First-principles data

compound & space group & method & mean atomic volume [Å3/atom] & experiment \\
\hline
ZrRh & Pm-3m, cubic & SCAN & 17.4 & volume = 17.24 Å³/atom (diffraction) \\